First-principles data

Compound, Symmetry, Case, Theory, Remark, Result, experimental value
BaSrZr2O6, Fm-3m, -, MACE-MPA-0+D3(BJ) (machine-learned potential), -, shear modulus (Hill average) 90.05 GPa; Young's modulus (Hill average) 227.3 GPa; elastic constant C11 316.0 GPa; elastic constant C12 80.65 GPa; elastic constant C44 75.20 GPa; Poisson's ratio (Hill average) 0.262, -
2H-SiC, P63mc, started as wurtzite, EDIP (force field), -, bulk modulus 226 GPa, "SiC (zinc blende (3C, beta), F-43m): bulk modulus = 225 GPa (quoted earlier experiment)"
HfPtSe4, -, two-dimensional structure, PBEsol, without LO-TO splitting, highest zone-center phonon 231 cm-1, -
ordered GaTe0.125Se0.875, P3m1, -, HSE06@PBE, -, computed band gap 1.20 eV, -
InSe, -, "two-dimensional structure, +1.2% in-plane biaxial strain", vdW-DF-C09, -, "energy relative to the unstrained cell 2.236 meV/atom; mean in-plane stress, positive in tension 0.822 N/m", -
ordered Ga0.5Al0.5N, P3m1, "P3m1 site ordering, fraction of unlike pairs = 17%", PET-OMat-S (machine-learned potential), -, formation energy -0.99 eV/atom, -
orthorhombic Ni3As2O8, -, -, PBE+U, -, magnetic moment 0.00 μB/atom, -
AgCuAs2S2, Pmn21, -3% biaxial strain in the (010) plane, SevenNet-0 (machine-learned potential), -, volume 21.3 Å³/atom, -
antiperovskite Fe3GaN, Pm-3m, -, r²SCAN, -, lowest optical phonon at the zone centre (negative if imaginary) 157.5 cm⁻¹, -
TiWN2, Pmm2, -, LDA, "doubtful: differences from other cells or methods may come from unequal k-meshes, smearings or other settings", lowest optical phonon at the zone centre (negative if imaginary) 250.7 cm⁻¹, -
Dy2MnRu, P3c1, -, PBE, 4f levels left out, "computed gap between filled and empty bands at the mesh's k-points, which can be wider than the band gap (0 if under 0.1 eV) 0.00 eV", -
rhombohedral BiAlO3, -, "at a pressure of 2.5 GPa, P1 starting geometry", PBE0@PBE, -, computed smallest direct gap 5.011 eV, -